Ta2O5 (Cmmm) / GGA-PBEsol / theoretical Eg^dir: 2.747 eV; vs lab value: Ta2O5 (Amm2): band gap = 4.0 eV (powder, diffuse reflectance)
Li3PS2Se2 (P21) / GGA-PBE / bulk modulus: 24 GPa
B11 TiCu / DFT-LDA / DOS at the Fermi level: 0.607 states/eV per atom / average band velocity magnitude at EF: 3.811 10⁵ m/s
LiAlO2 (P3m1) / GW (G0W0@PBE) / theoretical energy gap: 4.32 eV
Ti3S2Se4, two-dimensional crystal / GGA-PBEsol / ⟨dNN⟩: 2.454 Å / out-of-plane distance between the outermost atoms: 3.171 Å / lattice constant a: 3.424 Å / lattice constant b: 17.81 Å / average nearest-neighbor distance at the 6-coordinate Ti site: 2.492 Å
Ni2GeO4F2 (Pnma) / vdW-DF-C09 / magnetization M: 0.22 μ_B/atom
FeS (P4/nmm) / PBE+D3(BJ) / lowest zone-center optical phonon frequency (negative if imaginary): 255.3 cm⁻¹
karelianite (V2O3), non-spin-polarized / WC / theoretical energy gap: 0.00 eV; vs lab value: V2O3 (monoclinic, antiferromagnetic insulator, C2/c): band gap = 0.75 eV (single crystal, optical conductivity)